Calculated properties

formula, space group, case, method, remark, magnetization M [Bohr magnetons per atom], measured
tetragonal NpAsTe, "P4/nmm, no. 129", -, DFT-LDA, -, 1.18, -
orthorhombic CoTaNbSb3, "I212121, no. 24", -, DFT (PBEsol), -, 0.12, -
tetragonal Ni4Cu3, "I4/mmm, no. 139", -, HSE06 hybrid DFT, -, 0.44, -
tetragonal Co5AlCu, "I4mm, no. 107", -, r2SCAN meta-GGA, -, 1.16, -
Ni4Mn3Fe, I4/mmm, -, DFT (PBEsol), -, 1.97, -
tetragonal CoRh6Ag, "P4/mmm, no. 123", -, HISS, not the ground state, 0.03, -
FePt2Pd, Pmmm, on the lattice of FePt2Ni, vdW-DF-cx, -, 0.89, -
Fe5B2Si, I4/mcm, -, r2SCAN meta-GGA, -, 1.34, "net moment = 1.13 μB/atom (at 5 K, from the magnetisation in 5 T, on a polycrystal)"
MnAl, Pm-3m, +0.5% biaxial strain in the (110) plane, DFT (PBEsol), -, 0.94, -
FePd6Ir, P4/mmm, -, DFT (PBEsol), -, 0.42, -
tetragonal CaFeSb2, "P4/nmm, no. 129", -, DFT (PBEsol), -, 0.00, -
rhombohedral La2VNiO6, "R-3, no. 148", biaxially strained by -1% in the (0001) plane, DFT (PBEsol), not the ground state, 0.25, -
hexagonal UPd2Al3, "P6/mmm, no. 191", -, HISS, not the ground state, 0.46, -
RbErS2, R-3m, -, AK13, -, 0.75, -
triclinic V3Se4, "P-1, no. 2", +1.5% strain applied along the [001] axis, DFT (PBEsol), -, 0.00, -
tetragonal HfNi8, "I4/mmm, no. 139", -, HSE06 hybrid DFT, -, 0.48, -
Ta4RuCo7, P2/m, +2.4% biaxial strain in the (001) plane, GAM, -, 0.72, -
rhombohedral TiBi2FeO6, "R-3, no. 148", biaxially strained by +1.5% in the (0001) plane, DFT (PBEsol), -, 0.40, -
CuB2GeO6, R-3, on the lattice of CdB2GeO6, HSE06 hybrid DFT, -, 0.10, -
monoclinic Co8BC3, "C2/m, no. 12", alternating spin-up and spin-down (010) planes, HSE06 hybrid DFT, doubtful, 0.05, -
monoclinic Fe2Ir4Ni3, "C2/m, no. 12", -, DFT (PBEsol), not the ground state, 0.53, -
rhombohedral vanadium(III) chloride, "R-3, no. 148", -, DFT-LDA, -, 0.50, -
monoclinic CrPtPdNi, "P2/m, no. 10", "+1.6% biaxial strain parallel to (010), zero out-of-plane strain", DFT (PBEsol), -, 0.00, -
tetragonal CoNi2Al, "P4/mmm, no. 123", -, r2SCAN+rVV10, -, 0.53, -
B20 chromium monogermanide, -, under 3 GPa pressure, DFT (PBEsol), -, 0.33, -
Nb2Co4Al3, P-3m1, -, DFT-LDA, -, 0.09, -
hexagonal Co4PdCu, "P-6, no. 174", +0.8% strain applied along the [11-20] axis, HSE06 hybrid DFT, "doubtful: the cells may be in different spin or electronic states, so their differences needn't come from the stated change", 1.40, -
YFe2Sn2, I4/mmm, on the lattice of YPd2Sn2, DFT (PBEsol), -, 0.92, -
Sc3Fe2Ru6Ni, R-3m, -, r2SCAN meta-GGA, -, 0.48, -
CrNi2, Fmmm, -, DFT-LDA, -, 0.00, -
tetragonal VAg6In, "P4/mmm, no. 123", -, r2SCAN meta-GGA, not the ground state, 0.41, -
orthorhombic V2Fe3Ni3, "Pmmm, no. 47", -, GAM, doubtful, 0.45, -